Calculated properties

MACE-MPA-0 (machine-learned potential) gives Ni6BAs2 [P-62m] an elastic modulus C44 of 61.62 GPa, a VRH Poisson's ratio of 0.362, a polycrystalline longitudinal elastic wave velocity v_l of 5.454 km/s, a v_t (polycrystal) of 2.533 km/s and a Debye temperature from elastic constants of 380.6 K.
Measurements on unstrained SrCO3 (Pnma) find a volume of 12.95 Å³/atom (diffraction). DFT (PBEsol) gives calcite-type SrCO3 (ε_[1-100] = +1.5%, uniaxial) an average volume per atom of 14.3 Å3/atom.
DFT (PBEsol) predicts that Fe3Ir4In [Pmmm] has a density of states at the Fermi level of 1.073 states/eV per atom, a spin polarisation near the Fermi level of -50.71 % and a largest on-site spin moment of 3.065 μB.
DFT (PBE) gives Ti2Ta2Si3Ge [Pmm2] (+3.6% (001) biaxial strain, out-of-plane dimension fixed) an electronic DOS in a window of about ±0.2 eV centered on the Fermi energy of 0.573 states/eV per atom.
DFT (PBEsol) predicts that AuInSn [F-43m] (on the lattice of PtInSn) has an electronic DOS in a window of about ±0.2 eV centered on the Fermi energy of 0.292 states/eV per atom and an average Fermi velocity of 11.30 10⁵ m/s.
DFT (PBEsol) gives CaZn2Pb2 [P4/nmm] a volumetric mass density of 7.844 g/cm³, an average nearest-neighbor distance of 2.864 Å, a lattice parameter along the a axis of 4.641 Å, a cell parameter along the c axis of 11.51 Å and a mean first-shell distance ⟨R⟩ for the Pb site of 2.781 Å.
DFT (PBEsol) gives Ta2O5 [Pmmn] (-0.5% biaxial strain parallel to (100)) an effective mass of electrons of 0.40 mₑ.
r2SCAN meta-GGA gives ordered ZnS0.5Se0.5 [P3m1] an average volume per atom of 21.1 Å3/atom.